Computed values

## trigonal InGaSe2 (space group P-3m1), 2D form, 3 layers
HSE06@PBE results
remark: doubtful
ionization energy: 5.88 eV

## corundum-type In2O3 (space group R-3c), (0001) surface, 7.4 Å film
r2SCAN+rVV10 results
ionization energy: 6.89 eV
experimental value: In2O3 (Ia-3): ionisation energy = 8.15 eV

## trigonal Li2HfF6 (lithium hexafluorohafnate) (space group P-31m), (10-10) facet, 12.9 Å film
DFT (PBEsol) results
ionization energy: 8.79 eV

## orthorhombic thallous iodide, 2D form, 2 layers
DFT-LDA results
ionization energy: 5.28 eV
experimental value: TlI (Cmcm): ionisation energy = 5.6 eV (photoelectric emission)

## Sn2CGe (space group R3m), (11-20) surface, 7.8 Å film
DFT-LDA results
ionization energy: 4.33 eV

## (110) tetragonal Mg2SO surface (space group P4/mmm), 19.4 Å film
LAK results
ionization energy: 5.86 eV

## (10-10) wurtzite magnesia surface (space group P63mc), 11.5 Å film
DFT-LDA results
ionization energy: 5.51 eV
experimental value: MgO (Fm-3m): ionisation energy = 6.7 eV (MIES)

## 3C-SiC (space group F-43m), (110) surface, 6.2 Å film, hydrogen-capped
hybrid DFT (HSE06) results
ionization energy: 5.82 eV

## (010) monoclinic GaAl2P3 surface (space group Cc), 11.7 Å film
PBE+D3(BJ) results
ionization energy: 5.63 eV

## (100) monoclinic GaAl2N2As surface (space group P21), 5.2 Å film
HSE06@PBE results
ionization energy: 6.14 eV

## (100) tetragonal YSc2InN4 surface (space group I4/mmm), 7.0 Å film
HSEsol results
ionization energy: 4.19 eV

## CdSnCl6, sheet
DFT (PBE) results
ionization energy: 7.98 eV

## rhombohedral Cd2I3Cl (space group R-3m), 2D form, 3 layers
PBEsol+D3 results
ionization energy: 6.29 eV

## Mg2ZnCl6, Br-for-Cl substitution (next to 1 Mg and 2 Zn) in a sheet, 1 in 18
PBE+U results
ionization energy: 7.94 eV

## (100) tetragonal BiYO2Te surface (space group I4mm), 3.9 Å film
DFT-LDA results
ionization energy: 4.67 eV

## rhombohedral Y2Se3 (yttrium sesquiselenide) (space group R-3m), 2D form, 3 layers
HSE03 results
ionization energy: 6.86 eV

## monoclinic Mo3S4SeTe (space group Cm), 2D form, 3 layers
r2SCAN+D3(BJ) results
remark: doubtful
ionization energy: 4.37 eV

## (111) antifluorite dimagnesium stannide surface (space group Fm-3m), 7.8 Å film
DFT (PBEsol) results
ionization energy: 3.55 eV

## (010) orthorhombic Al2AsP surface (space group Pmc21), 20.4 Å film
DFT (PBEsol) results
ionization energy: 5.38 eV

## rhombohedral Al4C3 (space group R-3m), (11-20) surface, 6.7 Å film
DFT (PBE) results
ionization energy: 4.64 eV

## monoclinic BiSbS3 (space group Cm), 2D form, 2 layers
HSE06@PBE results
remark: doubtful
ionization energy: 6.15 eV

## CsRbO2 (space group Imm2), (100) surface, 4.2 Å film
DFT (PBE) results
ionization energy: 1.93 eV

## (001) tetragonal AlSc2N3 surface (space group I4/mmm), 6.5 Å film
DFT (PBEsol) results
ionization energy: 2.80 eV

## (11-20) rhombohedral ZnSnCTe surface (space group R3m), 3.8 Å film
DFT (PBEsol) results
ionization energy: 5.11 eV

## NaC (space group I41/acd), (110) surface, 7.1 Å film
AM05 results
ionization energy: 4.61 eV

## trigonal In2SeS (space group P-3m1), 2D form, 3 layers
r2SCAN+D3(BJ) results
remark: doubtful
ionization energy: 6.09 eV

## rhombohedral W4Se7S (space group R3m), 2D form, 2 layers
HSE06@PBE results
remark: doubtful
ionization energy: 5.03 eV

## monoclinic W2MoS3Se3 (space group Cm), 2D form, 1 layer
DFT (PBE) results
remark: doubtful
ionization energy: 5.28 eV

## monoclinic Bi3SbSe3Te3 (space group Pm), 2D form, 2 layers
PBEsol+D3(BJ) results
ionization energy: 5.17 eV

## (11-20) trigonal In3PAs2 surface (space group P3m1), 8.5 Å film
HSEsol results
ionization energy: 5.47 eV

## 3R-tungsten disulphide (space group R3m), 2D form, 4 layers
PBE+D3(BJ) results
remark: doubtful
ionization energy: 4.90 eV
experimental value: WS2 (R3m): ionisation energy = 5.74 eV (film, 1 layer)

## (11-20) trigonal AgGaSeTe surface (space group P3m1), 3.8 Å film
DFT (PBEsol) results
ionization energy: 5.72 eV